Calculated properties

## InMgTlCl6 (No. 163)
HSE06 results
calculated smallest direct gap: 4.41 eV
calculated SOC-corrected band gap: 4.19 eV
calculated Eg^dir (with SOC): 4.36 eV

## VCa7N6 (No. 60)
HSE06 results
calculated smallest direct gap: 0.76 eV

## NdNaS2 (No. 166)
HSE06 results
remark: 4f levels left out
calculated smallest direct gap: 3.72 eV

## CeNaSiS4 (No. 11)
HSE06 results
calculated smallest direct gap: 3.54 eV

## IrSr2Rb2O6 (No. 12)
HSE06 results
calculated smallest direct gap: 2.38 eV

## Sn2Cs3Br5Cl2 (No. 139)
HSE06 results
calculated smallest direct gap: 1.30 eV
calculated SOC-corrected band gap: 1.08 eV
calculated Eg^dir (with SOC): 1.08 eV

## EuBrCl (Pnma)
r²SCAN+rVV10 results
calculated smallest direct gap: 1.16 eV

## ordered NaMgAs0.5P0.5 (No. 99)
HSE06 results
calculated smallest direct gap: 2.06 eV
calculated SOC-corrected band gap: 2.01 eV

## Tl2CsPBr6 (No. 160)
HSE06 results
calculated smallest direct gap: 3.15 eV
calculated SOC-corrected band gap: 2.73 eV
calculated Eg^dir (with SOC): 2.91 eV

## HgCd2SeS2 (Cmc21)
HSE06 results
calculated smallest direct gap: 1.39 eV
calculated SOC-corrected band gap: 1.34 eV
calculated Eg^dir (with SOC): 1.34 eV

## InY3O6 (No. 148)
r2SCAN results
calculated smallest direct gap: 4.42 eV
experiment: Y1.5In0.5O3 (alloy, Ia-3): band gap 4.7 eV (film, UV-vis transmission)

## UFeBa2O6 (No. 225)
HSE06 results
calculated smallest direct gap: 3.93 eV